molysite (FeCl3) (R-3): calculated and measured properties

Volume. Calculations give 23.08 Å³/atom with r2SCAN+U+rVV10, 20.42 Å³/atom with DFT-LDA, 24.38 Å³/atom with r2SCAN meta-GGA, 24.71 Å³/atom with r2SCAN+U, 22.85 Å³/atom with rVV10 and 22.84 Å³/atom with r2SCAN+rVV10. Measurements give 23.12 Å³/atom (diffraction) and 23.04 Å³/atom (diffraction).

Formation energy. Calculations give -1.153 eV/atom with r2SCAN+rVV10, -1.047 eV/atom with r2SCAN+U, -1.094 eV/atom with r2SCAN meta-GGA and -1.055 eV/atom with r2SCAN+U+rVV10. Experiment gives -399.4 kJ/mol, or -1.035 eV/atom (formation enthalpy, 298.15 K, quoted from published thermochemical data), -399.49 kJ/mol, or -1.0351 eV/atom (formation enthalpy, 298.15 K) and -95.8 kcal/mol, or -1.04 eV/atom (formation enthalpy, molysite).

Cohesive energy. Calculations give 3.23 eV/atom with r2SCAN meta-GGA and 3.37 eV/atom with r2SCAN+rVV10. Experiment gives 1180.8 kJ/mol, or 3.0595 eV per atom (298 K), 3.05 eV per atom (heats of formation) and 277 kcal/mol, or 3 eV per atom (298 K).

Lattice constant a. Calculations give 6.119 Å with rVV10. Measurements give 6.05 Å and 6.06 Å (298 K).

Debye temperature. Calculations give 235 K with r2SCAN+U+rVV10. Measurements give 360 K (calorimetric, specific heat).

Density. Calculations give 2.76 g/cm³ with r2SCAN meta-GGA, 2.95 g/cm³ with r2SCAN+rVV10, 2.946 g/cm³ with rVV10, 2.72 g/cm³ with r2SCAN+U and 2.92 g/cm³ with r2SCAN+U+rVV10. In the lab it is 2.9 g/cm³ (hexagonal, 298 K), 2.898 g/cm³ (298 K), 2.904 g/cm³ (molysite) and 2.912 g/cm³ (molysite, calculated from cell, X-ray).